Calculations on Mo2V [I4/mmm, No. 139] with MS0 yield a DOS near E_F (about ±0.2 eV) of 0.502 states/eV per atom and an average v_F of 6.828 10⁵ m/s.

With r²SCAN, we obtain for Pt3AgSi6 [R-3m] a crystallographic density D_x of 8.612 g/cm³, an avg. NN distance r_NN of 2.477 Å, a unit-cell parameter a of 3.997 Å, a c of 36.03 Å and an average distance from the Ag site to its 8 nearest neighbors of 2.813 Å.

With TASK, we obtain for RuP4 [C2221] (on the lattice of FeP4) an electron effective mass m* of 0.33 mₑ.

With r²SCAN, we obtain for Co2PbBaO6 [P-6m2, No. 187] (ferromagnetic) a magnetization M of 0.20 Bohr magnetons per atom.

Calculations on Cu5In [P-3m1, No. 164] with TM (remark: doubtful: it includes the strain energy of another functional's geometry) yield a formation energy from the elements of 0.21 eV atom⁻¹.

Calculations on hexagonal Cr2N (-2.4% uniaxial strain parallel to [0001]) with rMS-RPBEl yield a DOS near E_F (about ±0.2 eV) of 0.966 states/eV per atom, a strain energy E_s of 3.261 meV/atom and a uniaxial tensile stress (negative in compression) of -5.349 GPa.

With rVV10, we obtain for C12H10Br2ZnN2O4 [P-1, No. 2] (cell parameters taken from C12H10Cl2ZnN2O4) an orientationally averaged effective hole mass (harmonic average) of 0.911 mₑ.

Experimentally, unstrained RuGe (B20 cubic, P213) has a band gap of 0.15 eV (ceramic, electrical resistivity). Calculations on FeSi-type RuGe (+1.5% uniaxial strain parallel to [001]) with HSE (remark: doubtful) yield a calculated bandgap of 0.47 eV.

With r2SCAN+rVV10, we obtain for CrTlO2Cl2 [Pmm2, No. 25] (ferromagnetic) a calculated bandgap of 1.17 eV.

Calculations on PdCs2IClBr2 [Pm, No. 6] with HSE yield a formation energy from the elements of -1.43 eV atom⁻¹.

With evGW0@r2SCAN, we obtain for C3H5AuClN [P21/m, No. 11] (under an applied pressure of 2 GPa) a calculated minimum vertical band gap of 5.741 eV.

Calculations on mu-Co6Nb7 with r²SCAN yield a DOS near E_F (about ±0.4 eV) of 1.008 states/eV per atom.

With GGA-PBEsol, we obtain for Ga5Ru6P [Immm, No. 71] a formation energy from the elements of -0.37 eV atom⁻¹.

With PET-OMat-S (machine-learned potential), we obtain for Fe2Sr2CP2 [C2/m, No. 12] a volume per atom of 17.5 Å³ per atom.

Calculations on SnAgCs2Br5Cl [I4mm, No. 107] with HSE yield a volume per atom of 34.4 Å³ per atom.

With GGA-PBEsol, we obtain for Ru9CrV2 [P4/mmm, No. 123] a lowest ω_opt(Γ) (< 0 if imaginary) of 96.24 cm-1.

Calculations on Pb2LiCuS2F2 [P-4m2] (-3.6% biaxial strain in the (001) plane, other dimensions held) with GGA-PBEsol yield an orientationally averaged effective hole mass (harmonic average) of 0.843 mₑ, a strain energy E_s of 26.88 meV/atom and an avg. in-plane stress (+ = tension) of -7.344 GPa.

Calculations on Co5Si3 [Cmmm, No. 65] with SevenNet-l3i5 (machine-learned potential) yield a lowest ω_opt(Γ) (< 0 if imaginary) of 35.77 cm-1.

Calculations on MoIr2Co [Cmcm] (-0.75% biaxial strain in the (001) plane) with SG4 yield a DOS near E_F (about ±0.2 eV) of 0.843 states/eV per atom, a strain energy E_s of 3.355 meV/atom and an avg. in-plane stress (+ = tension) of -5.298 GPa.

With LDA (VWN), we obtain for AlGa2N2P [P3m1, No. 156] a DOS near E_F (about ±0.2 eV) of 0.085 states/eV per atom.

With GGA-PBEsol, we obtain for MnRaTeO6 [P312, No. 149] (under an applied pressure of 2 GPa) an electron effective mass m* of 0.86 mₑ.

With OFR2, we obtain for ordered Ta0.125Nb0.875 [I4/mmm, No. 139] a DOS near E_F (about ±0.2 eV) of 1.483 states/eV per atom.

With TPSS, we obtain for TiBi2SrO6 [R3, No. 146] an orientationally averaged effective hole mass (harmonic average) of 3.066 mₑ.

With PBEsol+SOC, we obtain for Fe2UGe2 [I4/mmm, No. 139] (+1% uniaxial strain parallel to [001]) a DOS near E_F (about ±0.2 eV) of 1.221 states/eV per atom, a largest local magnetic moment (spin contribution) of 1.185 Bohr magnetons and a highest atom-resolved orbital moment m_L in absolute value of 1.664 Bohr magnetons.